Computed values

At the r2SCAN level, Ba2ScBiN6 in P4/mmm (+0.8% uniaxial strain along [110]) shows a lattice parameter a of 4.344 Å, a unit-cell parameter c of 8.567 Å, a D_calc of 6.294 g/cc, a nearest-neighbor distance averaged over all atoms of 2.325 Å, a shortest bond length from Sc to its first coordination sphere of 2.125 Å and a maximum first-shell bond length around scandium of 2.172 Å.
At the LDA level, C4H21NO6 in P2_1/m (at 1 GPa) (remark: doubtful: the cell isn't fully relaxed) shows an electron band mass of 1.99 m_e.
According to r²SCAN+D3(BJ), sulphur trioxide (SO3) in P2_1/c (-1% uniaxial strain along [001]) has a maximum first-shell bond length around sulfur of 1.401 Å and a mean ε_trans of 0.128 %.
At the HSE06 level, silver aluminium sulfide (AgAlS2) in Amm2 shows a theoretical lowest direct bandgap of 1.086 eV. As measured, AgAlS2 (I-42d) has a band gap of 3.19 eV (single crystal, 300 K, thermoreflectance).